Computed values

According to PBEsol, N_{C} (next to 4 Si) in HfSi4C5 in I-4 (1 out of 20) has a theoretical widest band gap in the vicinity of the Fermi level of 1.604 eV and a theoretical energy gap between occupied and unoccupied states of 0.000 eV. At the PBE level, trigonal Ti2C(11-20) in R-3m (film 7.7 angstroms in thickness) shows a surface energy σ of 2.89 J/m^2. According to r²SCAN, ZrHf2TiN4 in Cm has a mean density of states in a window of roughly ±0.4 eV centred on E_F of 0.350 states/eV per atom. At the PBE level, N substituting for C in TiNbInC in P-6m2 (1 in 8) shows an a-axis length of 3.138 angstrom, a unit-cell parameter c of 14.46 angstrom, a mean distance between the dopant and its 6 nearest neighbours of 2.154 angstrom and a volumetric strain based on volume per atom of -0.422 %. At the PET-OMat-S (machine-learned potential) level, hcp Ru in P63/mmc shows a cell volume per atom of 13.8 Å³/atom. In the lab, it shows a volume of 13.55 Å³/atom (diffraction). At the PBEsol level, Sr_{K} in KPd2O3 in R-3m (1 out of 8) shows a substitutional energy of -1.67 eV. At the PBE0 level, neutral V_{Cl} in Cs4PCl in Pmc21 (calculated in a cell of 24 atoms) shows a cell spin magnetic moment of 1 μ_B. According to PBE+D3(BJ), Si3C2Ge in P3m1 has a mean density of states in a window of roughly ±0.4 eV centred on E_F of 0.129 states/eV per atom.